{"compound": "monoclinic ordered Hf1.5Zr0.5Pt2GaBi", "space_group": "C2, No. 5", "method": "DD-RSH-CAM", "computed VBM–CBM gap [eV]": 1.0}
{"compound": "rhombohedral Ir3Sn4", "space_group": "R-3m, No. 166", "method": "HISS", "computed VBM–CBM gap [eV]": 0.0}
{"compound": "tetragonal HfO2 (hafnium dioxide)", "space_group": "P4_2/nmc, No. 137", "experiment": "HfO2 (phase not stated): band gap 5.9 eV", "method": "HISS+SOC", "computed VBM–CBM gap [eV]": 7.2}
{"compound": "rhombohedral BaSr2Si3O9", "space_group": "R3m, No. 160", "method": "PBEsol+D3", "computed VBM–CBM gap [eV]": 4.1}
{"compound": "trigonal Sr2Ag6In", "space_group": "P-3m1, No. 164", "method": "TM", "computed VBM–CBM gap [eV]": 0.0}
{"compound": "CaPd2Sn", "system": "(001) film, about 11 Å thick (on the ordered crystal's own axes), with Mg for the outermost Ca", "method": "hybrid DFT (HSE06)", "computed VBM–CBM gap [eV]": 0.0}
{"compound": "trigonal ordered Hf0.75Ti0.25Se2", "space_group": "P-3m1, No. 164", "method": "HSE06+D3(BJ)", "computed VBM–CBM gap [eV]": 0.8}
{"compound": "tetragonal NdCo2As2", "space_group": "I4/mmm, No. 139", "method": "DFT-PBEsol", "computed VBM–CBM gap [eV]": 0.0}
{"compound": "Nb5Pd2", "space_group": "I4/mmm", "method": "hybrid DFT (HSE06)", "computed VBM–CBM gap [eV]": 0.0}
{"compound": "triclinic MgPd2Al2", "space_group": "P-1, No. 2", "method": "SOGGA", "computed VBM–CBM gap [eV]": 0.0}
{"compound": "monoclinic Zn2Ga2Al3", "space_group": "C2/m, No. 12", "system": "(100) face, 22.8 Å film", "method": "DFT (r2SCAN)", "computed VBM–CBM gap [eV]": 0.0}
{"compound": "TaRh3", "system": "(111) film, about 11 Å thick", "method": "PBEsol+DMFT", "computed VBM–CBM gap [eV]": 0.0}
{"compound": "Sr2Sb2O7", "space_group": "Cmcm", "experiment": "Sr2Sb2O7 (weberite, Imma): band gap 4.0 eV", "method": "hybrid DFT (HSE06)", "computed VBM–CBM gap [eV]": 0.5}
{"compound": "monoclinic Zn4Ga5Al2", "space_group": "C2/m, No. 12", "system": "(001) face, 12.1 Å film", "method": "N12", "computed VBM–CBM gap [eV]": 0.0}
{"compound": "tetragonal CaMg2Cu4", "space_group": "I4/mcm, No. 140", "system": "(101) face, 11.1 Å film", "method": "DFT (LDA)", "computed VBM–CBM gap [eV]": 0.0}
{"compound": "tetragonal RhPt4Al5", "space_group": "P4/m, No. 83", "system": "(101) face, 8.5 Å film", "method": "HISS", "computed VBM–CBM gap [eV]": 0.0}
{"compound": "tetragonal Hf3SnTe4", "space_group": "I4mm, No. 107", "method": "HSEsol", "computed VBM–CBM gap [eV]": 0.2}
{"compound": "wurtzite CdTe", "space_group": "P63mc", "experiment": "CdTe (P63mc): band gap 1.47 eV (film, UV-Vis absorption)", "method": "WC", "computed VBM–CBM gap [eV]": 0.6}
{"compound": "TaV5N10", "space_group": "Cm", "method": "hybrid DFT (HSE06)", "computed VBM–CBM gap [eV]": 1.1}
{"compound": "Pt3Al2", "space_group": "P63/mmc", "method": "hybrid DFT (HSE06)", "computed VBM–CBM gap [eV]": 0.0}
{"compound": "anatase-type TaNO", "system": "(110) face, 9.7 Å film", "experiment": "bulk TaNO (P21/c): band gap 2.5 eV (approximate value)", "method": "hybrid DFT (HSE06)", "computed VBM–CBM gap [eV]": 3.2}
{"compound": "orthorhombic TaSe2 (tantalum diselenide)", "space_group": "Cmce, No. 64", "system": "two-dimensional structure, 2 layers", "experiment": "bulk TaSe2 (P63/mmc): band gap 0 eV (a metal, no gap)", "method": "HSE06+D3(BJ)", "computed VBM–CBM gap [eV]": 0.0}
{"compound": "orthorhombic ordered InSe0.5S0.5", "space_group": "Pmn2_1, No. 31", "system": "(110) face, 11.4 Å film", "method": "r²SCAN+D4", "computed VBM–CBM gap [eV]": 1.0}
{"compound": "Y3Cu2Zn4", "system": "(001)-oriented slab, about 8 Å thick (on the ordered crystal's own axes), with La for the outermost Y", "method": "DFT (r2SCAN)", "computed VBM–CBM gap [eV]": 0.0}